{"formula": "ordered Cd₀.₅Zn₀.₅S₀.₅Se₀.₅", "sg": "P3m1", "case": "at 2 GPa", "xc": "HSE06@PBE", "calculated band gap [eV]": 1.60, "measured": "Cd0.5Zn0.5S0.5Se0.5 (wurtzite, P63mc): band gap = 2.45 eV (film, 300 K, optical transmission)"}
{"formula": "ordered SnS₀.₄Te₀.₆", "sg": "I4/mmm", "xc": "HSEsol", "calculated band gap [eV]": 0.00}
{"formula": "ordered Ga₀.₅Al₁.₅O₃", "sg": "R3", "xc": "HSE06", "calculated band gap [eV]": 6.71, "measured": "Ga0.5Al1.5O3 (alloy, R-3c): band gap = 7.88 eV (film, XPS energy-loss onset)"}
{"formula": "Sr2MnVO6", "sg": "P4/mmm", "case": "on the lattice of Ca2MnVO6", "xc": "GGA-PBEsol", "calculated band gap [eV]": 0.00}
{"formula": "spinel CdIn₂O₄", "case": "ε_biax = +2.4% in the (001) plane", "xc": "revPBE", "calculated band gap [eV]": 0.91}
{"formula": "tetragonal perovskite SrSnO₃", "xc": "HSE06", "calculated band gap [eV]": 3.08, "measured": "SrSnO3 (orthorhombic perovskite, Pnma): band gap = 4.27 eV (indirect)"}
{"formula": "1T-SnS₂", "case": "ε_biax = -1.6% in the (0001) plane", "xc": "GW (G0W0@PBE)", "calculated band gap [eV]": 2.20, "measured": "unstrained SnS2 (P-3m1): band gap = 2.2 eV (298 K, direct)"}
{"formula": "Ga₂AlP₃", "sg": "P3m1", "xc": "HSE06", "calculated band gap [eV]": 2.27}